Simulation summary

InGa5Sb6 (space group P3m1) by HSE => calculated Eg 0.41 eV
Mg3PtZn2 (space group P4/mmm) by HISS (remark: doubtful: the cell may not be fully relaxed) => density of electronic states g(E) within roughly 0.2 eV on either side of the Fermi level 0.202 states/eV per atom
Sr2AuCu (space group Fm-3m, cubic) by AM05 (remark: without LO-TO splitting) => ω_max(Γ) 133 1/cm
CaTi2O4-type MgAl2O4 by optB88-vdW (remark: doubtful: it includes the strain energy of another functional's geometry) => formation energy -3.26 eV/atom [measured: MgAl2O4 (Fd-3m): formation enthalpy -2310.4 kJ/mol (298 K)]
BaIrNiAg (space group R3m, rhombohedral) by r²SCAN+rVV10 => V/N 22.1 Å3/atom
Sr2YAgSe4 (space group P2/m, monoclinic), external pressure of 4 GPa by GW (G₀W₀@HSE06) => calculated minimum direct band gap 2.477 eV
AuGa (space group Pnma, orthorhombic) by SevenNet-0 (machine-learned potential) (remark: doubtful: it relaxed to a cell whose proportions differ from the given one's by over 8%) => V/N 18.6 Å3/atom [measured: volume 17.14 Å³/atom (diffraction)]
MnAg3S4 (space group I-42m, tetragonal) by r²SCAN => stiffness matrix element C13 57.67 GPa, stiffness matrix element C33 62.53 GPa, stiffness matrix element C44 10.63 GPa, maximum local spin moment 2.613 Bohr magnetons, νH 0.431, vL (polycrystal) 3.899 km s⁻¹
CoNi3Pd2 (space group P3m1, trigonal) by r²SCAN => formation energy 0.07 eV/atom
Al4PAsSb2 (space group Cm, monoclinic) by HSE => V/N 25.3 Å3/atom
Hg3Zn3SeS3Te2 (space group Cm) by PET-OMat-S (machine-learned potential) => V/N 27.2 Å3/atom
CdHg2ZnTe4 (space group P-4m2, tetragonal), -2% isotropic strain within the (110) plane by GAM => lowest zone-center optical phonon frequency (negative if imaginary) 21.15 1/cm
NdInOSe2 (space group P4/nmm, tetragonal), external pressure of 1.5 GPa by GGA-PBEsol => magnetic moment 0.58 Bohr magnetons per atom
LiIn2SbTe2 (space group I-4m2, tetragonal), +1.5% isotropic strain within the (110) plane by PET-OMAD-S (machine-learned potential) (remark: without LO-TO splitting) => ω_max(Γ) 314 1/cm
Sc3Pd2Ni (space group P4/mmm, tetragonal), [110] axis strained uniaxially by -3% by HSE => V/N 17.0 Å3/atom
Ni3Si (space group Pm-3m, cubic), applied [110]–[001] shear of +2.25% by HSE12s (remark: without LO-TO splitting) => ω_max(Γ) 340 1/cm